Simulation summary

Y2NiBi4 [P4/nmm] by r2SCAN+rVV10 → E_f -0.56 eV atom⁻¹
Ti3MoN5 [Cmcm, #63] by r²SCAN → net spin moment 0.00 μB per atom
SrRhAl [I4/mmm, #139] by r²SCAN → E_f -0.74 eV atom⁻¹
Y2Ge [I4/mcm, #140] by r²SCAN (remark: the magnetic order is undecided) → largest atom-resolved magnetic moment 0.37 μB, net magnetization 0.29 T, Fermi-level spin polarization magnitude 3 %
ZrO2 [Pbca, #61] by r²SCAN → atomic volume 13.3 Å³/atom [experiment: ZrO2 (P21/c): volume 11.70 Å³/atom (diffraction)]
SrCo5P3 [Cmcm] by r²SCAN → crystallographic density D_x 6.70 g cm⁻³, energy above the convex hull of competing phases 25 meV atom⁻¹, cohesive energy E_c 4.55 eV atom⁻¹, D(E_F) 0.35 per eV per atom
ZnGa(CN2)N [Pmc2_1, #26] by r2SCAN+rVV10 → atomic volume 11.5 Å³/atom
NiFeHfO5 [Pbam, #55] by r2SCAN+U → crystallographic density D_x 7.67 g cm⁻³
NaLiTe [P4/nmm, #129] by r²SCAN → bulk elastic modulus 25 GPa
CaC2 [P2/m, #10] by r²SCAN → calculated E_gap 1.12 eV
Mn2GaGe [P4/mmm, #123] by r²SCAN → E_f -0.12 eV atom⁻¹
Cu2Sn2O5 [P-1, #2] by r2SCAN+rVV10 (remark: the magnetic order is undecided) → net spin moment 0.03 μB per atom
SrSb2 [P2_1/m, #11] by HSE06 with spin-orbit coupling → calculated E_gap 0.07 eV
Ti5Cu8Zn3 [Pm-3m] by r²SCAN → net spin moment 0.21 μB per atom
Ni3Ga2Ge [P-6m2, #187] by PET-MAD, harmonic, on a structure that the potential relaxed and DFT didn't → lowest zone-center optical phonon frequency (MLIP, imaginary shown as negative) 97 1/cm, ω_max(Γ) (MLIP, no LO-TO splitting) 329 1/cm, lowest cell-doubling zone-boundary phonon frequency (MLIP, imaginary modes shown as negative) 70 1/cm, MLIP minimum phonon frequency ω_min (negative if imaginary, otherwise 0) 0 1/cm, upper limit of the phonon spectrum predicted by an ML potential 352 1/cm, ⟨ω_ph⟩ (ML potential) 173 1/cm
Li2NiMn2AlO8 [C2/m] by r²SCAN → net spin moment 0.00 μB per atom
Ag2Zn [I4/mmm, #139], spin polarisation off by r²SCAN → crystallographic density D_x 9.68 g cm⁻³, cohesive energy E_c 2.43 eV atom⁻¹, D(E_F) 0.254 per eV per atom
Fe2Al2Si3 [Pc] by r²SCAN → E_f -0.14 eV atom⁻¹
Ag3VO4 [Pmn21], (120) surface by r²SCAN → E_surf 0.40 J/m^2
ordered TlSbTe0.25S1.75 [P1, #1] by vdW-DF-cx → calculated E_gap 0.56 eV
Ni2B [P6_222, #180] by r²SCAN → crystallographic density D_x 8.32 g cm⁻³, energy above the convex hull of competing phases 27 meV atom⁻¹, cohesive energy E_c 5.43 eV atom⁻¹, D(E_F) 0.65 per eV per atom [experiment: Ni2B (tetragonal, I4/mcm): density 8.05 g/cm³ (theoretical density)]
SrLa3SbSe4 [P-1, #2] by r²SCAN → calculated E_gap 1.09 eV
CoTa2S6 [Pm, #6] by r2SCAN+rVV10 → crystallographic density D_x 6.00 g cm⁻³, energy above the convex hull of competing phases 48 meV atom⁻¹, cohesive energy E_c 5.39 eV atom⁻¹, D(E_F) 0.29 per eV per atom
ordered In0.75Al0.25Bi [I-42m, #121] by r2SCAN+rVV10 → net spin moment 0.00 μB per atom